NaSn2As2 (#166) by r2SCAN+rVV10 -> formation energy -0.33 eV/atom
CsRuSiO5 (P4/nmm) by r2SCAN meta-GGA -> formation energy -1.88 eV/atom
AgVCl6 (#148) by r2SCAN meta-GGA -> formation energy -1.05 eV/atom
La2NiTiO6 (#11) by DFT (PBE) -> formation energy -2.83 eV/atom
trigonal Cs3Sb2Br9 (P-3m1) by DFT (PBE) -> formation energy -1.21 eV/atom
Na3MgNbO5 (#12) by r2SCAN meta-GGA -> formation energy -2.51 eV/atom
cubic spinel Zn2GeO4 (#227) by DFT (PBE) -> formation energy -1.47 eV/atom
Sr2Co2O5 (#9) by r2SCAN meta-GGA -> formation energy -2.07 eV/atom
Ta3Co2Ni4Ga3 (#139) by r2SCAN meta-GGA -> formation energy -0.36 eV/atom
4H-SrMnO3 by DFT (PBE) -> formation energy -2.30 eV/atom
K2Mg5Pb3 (#139) by r2SCAN meta-GGA -> formation energy -0.23 eV/atom
ordered GdCu2Ge0.5Si1.5 (#99) by r2SCAN+rVV10 -> formation energy -0.61 eV/atom
LiGaSi (F-43m) by r2SCAN meta-GGA -> formation energy -0.21 eV/atom
U3W2Co9B4 (#191) by r2SCAN meta-GGA -> formation energy -0.20 eV/atom
C14 Laves phase TiFe2 (#194) by r2SCAN meta-GGA -> formation energy -0.21 eV/atom; vs measured: formation enthalpy = -81.6 kJ/mol, or -0.282 eV per atom (at 298 K, by solution calorimetry)
BaSi3 (I4/mmm) by r2SCAN meta-GGA -> formation energy -0.18 eV/atom
BaPt2 (#227) by r2SCAN meta-GGA -> formation energy -0.86 eV/atom
SrIr2Be2 (#139) by DFT (PBE) -> formation energy -0.41 eV/atom
BeMnAl2O6 (P21) by r2SCAN+U -> formation energy -2.87 eV/atom
Mg2TeBr2 (R-3m) by vdW-DF-cx -> formation energy -1.24 eV/atom
Fe3CrO6 (#7) by HSE06 hybrid DFT -> formation energy -1.90 eV/atom
Ca3LaSb3 (#161) by r2SCAN+rVV10 -> formation energy -1.32 eV/atom
Cs3SrTlSn3 (#11) by r2SCAN meta-GGA -> formation energy -0.40 eV/atom
Ni4Zn3Al (#229) by DFT (PBE) -> formation energy -0.34 eV/atom